{"compound": "Zr3NbSe8", "space_group": "R-3m", "system": "sheet, 2 layers", "method": "r²SCAN+D3(BJ)", "work function Φ [eV]": 5.24}
{"compound": "In5P2As3", "space_group": "Cm", "system": "neutral In vacancy (site 5 of 5), 30-atom cell, from the pure elements", "method": "revTPSS", "remark": "doubtful: it includes the strain energy of another functional's geometry", "defect formation energy [eV]": 3.27}
{"compound": "SbScTe", "space_group": "I4/mmm", "system": "Cl substituting for Te (Cl(Te)), on 1 of 10 sublattice sites", "method": "r²SCAN+D3(BJ)", "remark": "doubtful", "substitution energy [eV]": -1.07}
{"compound": "ordered Zr0.5Ti0.5F3", "space_group": "R-3m", "system": "Hf substituting for Zr (Hf(Zr)), on 1 of 4 sublattice sites", "method": "PBEsol+DMFT", "largest paramagnetic-state d-shell local moment at long times [Bohr magnetons]": 1.955, "largest instantaneous d-shell moment m_inst [Bohr magnetons]": 2.003}
{"compound": "Mn2Fe5Co", "space_group": "P3m1", "system": "Zn substituting for Mn (next to 6 Fe and 6 Mn), 25% Zn", "method": "HLE17", "N(E) within ~0.4 eV of E_F [states/eV per atom]": 0.867, "spin polarization near E_F [%]": -71.99, "total spin moment m_s of the cell [Bohr magnetons]": 42.32, "largest atomic spin magnetic moment [Bohr magnetons]": 3.794}
{"compound": "CaNRh", "space_group": "P4_2/mmc", "method": "DFT-r2SCAN", "lattice parameter a [angstrom]": 3.733, "c [angstrom]": 6.957}
{"compound": "rhombohedral InSe", "system": "free-standing 2D crystal, 2L", "experiment": "InSe (rhombohedral gamma, R3m): band gap 1.34 eV (few layers, 12 nm, photoluminescence)", "method": "HSE06+D3", "theoretical band-gap energy [eV]": 1.84}
{"compound": "Na5LaW4O16", "space_group": "I41/a", "system": "Hg substituting for Na (6-fold site), 1 in 10", "method": "DFT (LDA)", "total spin moment m_s of the cell [Bohr magnetons]": 0.996, "largest atomic spin magnetic moment [Bohr magnetons]": 0.385}
{"compound": "Au2Cu2SnSb", "space_group": "I4mm", "system": "(100) surface, 8.3 Å film", "method": "DFT-HSE06", "theoretical band-gap energy [eV]": 0.00}
{"compound": "AgCu6", "space_group": "R-3", "method": "PET-MAD-S 1.6 (machine-learned potential)", "elastic tensor component C44 [GPa]": 35.67, "isotropic Poisson ratio (VRH)": 0.349, "polycrystalline longitudinal sound velocity [km/s]": 4.412, "S-wave velocity of the polycrystalline material [km/s]": 2.124, "Debye temperature from elastic constants [K]": 307.5}
{"compound": "CaGaZn3", "space_group": "I4mm", "method": "SCAN+rVV10", "remark": "doubtful: it includes the strain energy of another functional's geometry", "ΔH_f [eV atom⁻¹]": -0.35}
{"compound": "Te", "space_group": "P3121", "system": "Ca substituting for Te, 3.7% Ca", "method": "PBEsol+D3", "remark": "doubtful: the k-mesh, or the interpolation on it, may be too coarse", "theoretical energy separation between the highest filled and lowest empty states [eV]": 0.000}
{"compound": "Fe3Ni3Pt2", "space_group": "P4mm", "system": "neutral H interstitial defect (H(i)), vs. pure elements, 32 atoms/cell", "method": "DFT-r2SCAN", "defect formation energy [eV]": 0.20}
{"compound": "Cu2MgSe3SiTe", "space_group": "Cm", "system": "(010) slab, 16.3 Å thick film", "method": "DFT-HSE06", "IP [eV]": 6.09}
{"compound": "Al2NbPt3", "space_group": "P4/mmm", "system": "(101) slab, 10.9 Å thick film", "method": "DFT-PBEsol", "surface energy per unit area [J m-2]": 2.10}
{"compound": "SrZn2As2", "system": "(100) film, about 8 Å thick (on the ordered crystal's own axes), with Bi for the outermost As", "method": "DFT (LDA)", "N(E) within ~0.2 eV of E_F [states/eV per atom]": 0.353}